ZnSiN2 [P3m1]; MACE-MPA-0 (machine-learned potential) (remark: without LO-TO splitting); highest optical phonon frequency at Γ: 963 cm⁻¹
SiO2 [I-4], (110) surface, 12.5 Å film; DFT (r2SCAN); calculated direct gap Eg,dir: 4.289 eV [measured: bulk SiO2 (P42/mnm): optical gap 8.75 eV (single crystal, 290 K, optical absorption threshold)]
HfCl4 [P2/c]; PBE+D3(BJ); cell volume per atom: 27.3 Å^3/atom [measured: volume 27.35 Å³/atom (diffraction)]
chalcopyrite InGaP2, Fe_Ga, substitution level 1/8; PW91 (remark: doubtful: the moment doesn't fit the electron count, so bands are partly filled on this k-mesh); net spin magnetic moment per cell: 3.592 μB; largest atomic spin magnetic moment: 2.564 μB
HfTiN(010) slab [Cmmm], 14.9 Å thick; DFT (PBEsol); DOS within ~0.2 eV of EF: 0.759 states/eV per atom
TaNb2N3 [R32]; r²SCAN+D3(BJ)-ATM+SOC; cell volume per atom: 10.8 Å^3/atom
YAuMg [P-62m]; AM05; calculated E_gap: 0.00 eV
GaAlN2(010) slab [Cm], 4.8 Å thick; revPBE+D3 (remark: doubtful: it includes the strain energy of another functional's geometry); surface energy per unit area: 2.48 J m⁻²
Hf2TiN3 [C2/m], (100) surface, 19.9 Å film; vdW-DF-cx; calculated E_gap: 0.00 eV
Sb2Te3, free-standing 2D crystal; HSEsol; calculated E_gap: 0.99 eV
RuRhAl2(110) slab [P4/mmm], 4.2 Å thick; DFT (PBE); average nearest-neighbor distance: 2.559 Å; extent of the slab's atomic coordinates along the surface normal: 2.107 Å; shortest interatomic distance d_min: 2.557 Å
hcp Al, In_Al, 3.12% In doping; DFT (PBEsol); DOS within ~0.4 eV of EF: 0.409 states/eV per atom
FeNiB, slab model of the (010) surface, film thickness ca. 8 Å, Miller indices {100} in the underlying tetragonal lattice, Co substitution at the outermost Fe positions; DFT (PBEsol); DOS within ~0.2 eV of EF: 0.826 states/eV per atom; spin polarisation in the vicinity of the Fermi level: -42.93 %; largest atomic spin magnetic moment: 1.889 μB
cubic AlN(110) slab [F-43m], 10.9 Å thick; DFT (PBE); surface energy per unit area: 2.22 J m⁻²
PdNi [P-6m2]; DFT (PBEsol); a: 2.656 Å; lattice constant c: 4.173 Å
Cd2SSe [P-4m2], Se_S (q = 0), referenced to the elemental phases, 32 atoms per supercell, biaxial ε∥ = +1.5% in (001); DFT-LDA (remark: doubtful: it includes the strain energy of another functional's geometry); formation enthalpy: 0.20 eV